We ran DFT (PBE) on orthorhombic Ba₂ZnBiSb (space group Ima2) (biaxial ε_∥ = +2.4%, (100) plane) and found that its direction-averaged hole mass m_h (harmonic mean) is 0.174 m₀, its strain energy per atom is 8.280 meV atom⁻¹ and its average in-plane stress (tensile positive) is 1.403 GPa.

We ran PET-OMAD-S (machine-learned potential) on hexagonal GaC (space group P6₃/mmc) and found that its atomic volume is 12.4 Å³ per atom.

When trigonal Al₆P₂NAs₃ (space group P31m) is calculated with HSE06+D3(BJ), the theoretical lowest direct bandgap is 1.462 eV.

When HgSnMgO3 (space group Pmm2) (at 12 GPa) is calculated with AM05 (remark: doubtful), the density of states within about 0.4 eV of the Fermi energy is 0.096 states/eV per atom.

We ran DFT (PBEsol) on rhombohedral Bi₂FeAlO₆ (space group R3) (uniaxial strain ∥ [0001]: -1.5%, transverse dimensions constant) (remark: not the ground state) and found that its largest atomic spin magnetic moment is 3.950 μB, its strain energy per atom is 1.650 meV atom⁻¹ and its σ_uniaxial (tensile > 0) is -2.723 GPa.

When ScRu (space group Pm-3m) (on the lattice of TiRu) is calculated with DFT (PBE), the density of states within about 0.2 eV of the Fermi energy is 0.682 states/eV per atom and the average Fermi velocity is 6.402 10⁵ m/s.

We ran DFT (PBE) on trigonal Sn₂Ge₅Si₅ (space group P3m1) and found that its a-axis length is 4.091 angstrom, its lattice parameter c is 20.10 angstrom, its ρ is 4.223 g cm⁻³ and its average nearest-neighbour interatomic distance is 2.468 angstrom.

We ran DFT (PBEsol) on monoclinic Pb₂Si₂CGe₃ (space group Pm) and found that its density of states within about 0.2 eV of the Fermi energy is 0.141 states/eV per atom.

When hexagonal ScB₇N₈ (space group P6̄m2) is calculated with DFT (PBE), the density of states within about 0.4 eV of the Fermi energy is 0.090 states/eV per atom.

When orthorhombic NbAg (space group Cmmm) is calculated with DFT (PBEsol), the bulk modulus is 157 GPa.

We ran r2SCAN meta-GGA on orthorhombic Sn₂GeSi₂ (space group Imm2) and found that its formation energy is 0.14 eV per atom.

We ran PET-MAD-S 1.6 (machine-learned potential) on monoclinic AlSbP₂I₂ (space group P2/m) (remark: doubtful: it relaxed to a cell whose proportions differ from the given one's by over 8%) and found that its bulk modulus is 29 GPa.

We ran r2SCAN meta-GGA on hexagonal ZrWSi (space group P6̄2m) and found that its theoretical band gap is 0.00 eV.

We ran PET-OMAD-S (machine-learned potential) on tetragonal Ge₃Si (space group P4̄m2) and found that its shear modulus (VRH average) is 42.72 GPa, its VRH Young's modulus is 106.5 GPa, its second-order elastic constant C11 is 134.6 GPa, its second-order elastic constant C12 is 26.77 GPa, its second-order elastic constant C13 is 49.32 GPa and its second-order elastic constant C33 is 110.4 GPa.

When trigonal Ge₇Si (space group P3m1) (biaxial ε_∥ = +2%, (0001) plane) is calculated with DFT (PBEsol), the a-axis length is 4.069 angstrom, the lattice parameter c is 12.97 angstrom, the ρ is 4.789 g cm⁻³, the average nearest-neighbour interatomic distance is 2.454 angstrom, the shortest bond length from Si to its first coordination sphere is 2.404 angstrom and the longest Si–neighbour distance in the first coordination sphere is 2.463 angstrom.

We ran DFT (PBEsol) on orthorhombic TiTaAl₂ (space group Pmmm) (P = 1.5 GPa) and found that its longest Al–neighbour distance in the first coordination sphere is 2.838 angstrom and its dilatation ΔV/V is -1.011 %.

We ran DFT (PBE) on tetragonal TiNi₁₅Al₄ (space group P4/mmm) and found that its atomic volume is 11.3 Å³ per atom.

When Fe3GaN (space group Pm-3m) is calculated with LAK (remark: doubtful: a missing or small moment may come from starting with too little spin, or none), the density of states within about 0.2 eV of the Fermi energy is 0.659 states/eV per atom.

When orthorhombic Ag₅NiSn₂ (space group Pmm2) is calculated with DFT-LDA, the lowest zone-center optical phonon frequency (negative if imaginary) is 46.86 cm^-1.

We ran r2SCAN meta-GGA on orthorhombic TlCu₂Br₃ (space group Cmcm) (remark: doubtful) and found that its lattice constant b is 12.77 angstrom.

When a two-dimensional structure of WMoSe₃Te (ε_yy = +1.5%, other strain components zero, y in-plane and ⊥ shortest lattice vector) is calculated with HSE06@PBE (remark: doubtful), the ionization energy is 5.43 eV.

When trigonal YAl₃B₂N₆ (space group P3m1) is calculated with PET-MAD-S 1.6 (machine-learned potential) (remark: without LO-TO splitting), the highest phonon wavenumber at q = 0 (without LO–TO splitting) is 1171 cm^-1.

We ran r2SCAN meta-GGA on tetragonal zirconium dioxide and found that its atomic volume is 11.3 Å³ per atom. When ZrO2 (P42/nmc) is measured, the volume is 11.16 Å³/atom (diffraction).

When rhombohedral La₂Au₄GaSb (space group R3̄m) (biaxial ε_∥ = +1.2%, (101̄0) plane) is calculated with DFT (PBEsol) (remark: doubtful), the density of states within about 0.2 eV of the Fermi energy is 0.407 states/eV per atom.